Computed values

r2SCAN, intrinsic part, bands filled at 300 K run on Bi6 Nb1 O12 in R-3, #148 finished: r2SCAN spin Hall conductivity with spin polarization parallel to the spin current = 33 ħ/e S/cm, intrinsic spin Hall conductivity calculated with r²SCAN = 23 ħ/e S/cm
r2SCAN run on ordered Hf0.5Zr0.5O2 in P-4m2, #115 finished: G = 63 GPa, modulus of elasticity in tension = 171 GPa
r2SCAN run on zircon ScVO4 finished: calculated minimum direct energy gap = 3.02 eV [experiment: optical gap = 3.49 eV (77 K, lowest band of the luminescence excitation spectrum)]
HSE06 with spin-orbit coupling where it matters, over all directions run on open-framework Si (Si24) finished: CBM effective mass = 0.32 m0 [experiment: Si (phase not stated): electron mass = 0.19 m_e (light electrons (smaller of two masses))]
r2SCAN run on β-Sr2SiO4 in P21/c, (001) surface finished: specific surface energy = 0.86 J m-2
Boltzmann equation in the hybrid HSE06, with K's mass set to 7 run on KPt2S3 in R-3m, temperature: 300, mass of: K, mass: 7.0 finished: proportion of lattice thermal conductivity due to interband phonon tunnelling at room temperature (Boltzmann transport, HSE06, modified mass for one element) = 1.67 %, four-phonon scattering fraction for heat-carrying phonons at room temperature (BTE, HSE06, one element's mass changed) = 11.4 %, MFP above which phonons carry half of the heat at room temperature (HSE06 Boltzmann transport, mass of one element altered) = 118.8 nm, κL along a at room temperature (HSE06 BTE, one element's mass changed) = 11.67 W/mK, b-axis lattice thermal conductivity κ_lat at room temperature with mass substitution on one element (HSE06, phonon BTE) = 11.67 W/mK, c-axis κL at room temperature (HSE06, phonon BTE, one element's mass modified) = 0.77 W/mK
r2SCAN run on Al2 Mg1 in Fd-3m, #227 finished: enthalpy of formation = -0.01 eV per atom
HSE06, on the structure from r2SCAN+U run on Ni2 O6 Sb1 Tl1 in R3, #146 finished: high-frequency dielectric constant (HSE06) = 4.85
r2SCAN run on CuNi4Se8 in F-43m finished: mass density = 6.20 g/cm3, signed distance to the hull of all other phases (positive above) = 12 meV per atom, cohesive energy per atom = 3.61 eV per atom, electronic density of states at the Fermi level N(EF) = 0.57 per eV per atom
r2SCAN with spin-orbit coupling run on Sc2PdS in Cmcm finished: band gap calculated with r2SCAN including spin-orbit coupling = 0.00 eV
r2SCAN run on La8Co3 in R-3 (remark: the magnetic order is undecided) finished: magnetic moment per atom = 0.06 μ_B/atom
r2SCAN run on Y6CN2 in C2/m finished: Allen–Dynes logarithmic average frequency = 22.7 meV, λep⟨(ħω)²⟩ with the r²SCAN functional = 271 meV²
r2SCAN run on Ba2ScO4 in I4/mmm finished: mass density = 5.48 g/cm3, signed distance to the hull of all other phases (positive above) = 55 meV per atom, cohesive energy per atom = 5.77 eV per atom, electronic density of states at the Fermi level N(EF) = 0.61 per eV per atom
r2SCAN run on Be1 Cu2 Sn1 Te4 in I-42m, #121 finished: G = 27 GPa, modulus of elasticity in tension = 69 GPa
r2SCAN run on Hf3 N4 Y1 in Cmmm, #65 finished: enthalpy of formation = -1.91 eV per atom
r2SCANh run on Be2 Er2 Ge1 O7 in P-421m, #113 finished: atomic volume = 10.6 Å3/atom [experiment: volume = 10.86 Å³/atom (diffraction)]
HSE06 run on Ca5VN5 in Pbcm finished: calculated electronic band gap = 2.79 eV
r2SCAN run on InGe2Te3 in Immm finished: bandwidth of hyperbolic dispersion = 0.00 eV, CIELAB chroma C*ab = 3, perceptual lightness L* = 87.5, red–green coordinate a* = 3, CIE b* = -2, plasma energy (minimum over polarisation directions) = 3.80 eV
Meep, on r2SCAN+rVV10 run on Hf2 N1 Zn1 in P63/mmc, #194 finished: photomask dense-line image contrast = 99.0 %, mask ΔBF between two pitches = 6.5 nm
r2SCAN run on Cr1 Hf5 Sb2 in I4/mcm, #140 finished: atomic volume = 20.8 Å3/atom
HSE06, on the structure from r2SCAN, of the electrons alone, at long wavelengths run on Al1 Cd1 Sb1 Te1 in R3m, #160 finished: HSE06 refractive index = 2.948, optical birefringence from the HSE06 hybrid functional = 0.042
r2SCAN run on Ti2Ni-type Hf2Co, (111)-oriented surface, non-spin-polarized finished: specific surface energy = 2.04 J m-2
HSE06 run on Co1 Cu1 N2 Sr2 in Pmmm, #47, temperature: 300 (remark: without scattering by spins) finished: phonon thermal conductivity in the direction of highest conductivity at room temperature from HSE06 Boltzmann transport calculations = 31.26 W/mK, directionally averaged lattice thermal conductivity κL of the isotopically pure crystal at room temperature from the HSE06 phonon BTE = 20.19 W/mK, κ_lat (a axis, 300 K, HSE06 BTE) = 31.26 W/mK, lattice thermal conductivity κb at room temperature from HSE06 BTE calculations = 21.36 W/mK, BTE-predicted c-direction phonon thermal conductivity κph at room temperature in HSE06 = 6.88 W/mK
r2SCAN run on Si1 Tc2 in I4/mmm, #139 finished: superconducting gap variation across the Fermi surface (r2SCAN, SOC-corrected where applicable) = 60 %, intrinsic London penetration depth from r²SCAN, with any correction for spin-orbit coupling = 38 nm, clean-limit coherence length (r2SCAN, with any SOC correction) = 633 nm, λ⟨ω²⟩ (r2SCAN, with any SOC correction) = 353 meV², α²F-weighted log-average phonon energy from r2SCAN, including any correction for SOC = 25.5 meV